Simulation summary

orthorhombic NiFeO<sub>2</sub>F in Pnma | r²SCAN+rVV10 | largest atomic moment: 3.81 μB | magnetisation: 0.67 T | lead of parallel spins over the best other order: -122 meV per magnetic atom
K3MnH5 in I4/mcm | r²SCAN+rVV10 | largest atomic moment: 3.39 μB | magnetisation: 0.00 T | lead of parallel spins over the best other order: -25 meV per magnetic atom
trigonal Ti<sub>3</sub>SeBr<sub>7</sub> in P3m1 | r²SCAN+rVV10 | largest atomic moment: 0.81 μB | magnetisation: 0.12 T | lead of parallel spins over the best other order: 2 meV per magnetic atom
cubic FeVO<sub>4</sub> in F-43m | hybrid DFT (HSE06) | largest atomic moment: 3.82 μB | magnetisation: 0.00 T | lead of parallel spins over the best other order: -18 meV per magnetic atom [observed: FeVO4 (P-1): ordered moment = 4.51 μB (for Fe, the largest of three sites, along the ellipse's major axis, at 2 K, by neutron diffraction)]